{"compound": "CuS", "space_group": "P-3m1, trigonal", "method": "r2SCAN+rVV10", "calculated energy gap [eV]": 0.00}
{"compound": "MnS₂", "space_group": "R-3m, rhombohedral", "method": "r2SCAN+rVV10", "calculated energy gap [eV]": 0.42, "measured": "MnS2 (Pa-3): band gap = 2.0 eV (approximate value quoted from Zhou et al.)"}
{"compound": "In₂TaO₅", "space_group": "C2/c, monoclinic", "method": "r2SCAN", "calculated energy gap [eV]": 2.45}
{"compound": "CrRuO4", "space_group": "I41md", "method": "HSE06", "calculated energy gap [eV]": 0.39}